When trigonal Mg3Bi2 is calculated with r2SCAN, the volume is 27.9 Å^3/atom.
We ran r2SCAN on Ga2NP (space group P3m1) and found that its volume is 15.6 Å^3/atom.
We ran MACE-MPA-0 (machine-learned potential) on Cs2AgSbI6 (space group P4/mmm) (-2.25% axial strain in the [110] direction) and found that its volume is 45.6 Å^3/atom.
We ran PBEsol on ordered Ga0.75Al0.25Sb (space group Pm) and found that its volume is 28.7 Å^3/atom.
When ordered In0.5Ga0.5N (space group P-4m2) (biaxially strained by +1% in the (001) plane) is calculated with r2SCAN+D4, the volume is 13.3 Å^3/atom.
We ran PET-OMAD-S (machine-learned potential) on ordered W0.5Mo0.5 (space group Ama2) (biaxially strained by +2.4% in the (010) plane) and found that its volume is 16.1 Å^3/atom.
Experiment gives unstrained LaCuOS (P4/nmm) a volume of 17.00 Å³/atom (diffraction). We ran PET-OMAD-S (machine-learned potential) on LaCuOS (space group P4/nmm) (+2% biaxial strain in the (001) plane) and found that its volume is 16.6 Å^3/atom.
Experimentally, RbMnBr3 (P63/mmc) has a volume of 31.55 Å³/atom (diffraction). When RbMnBr3 (space group P63/mmc) (FM ordering) is calculated with PBE, the volume is 33.1 Å^3/atom.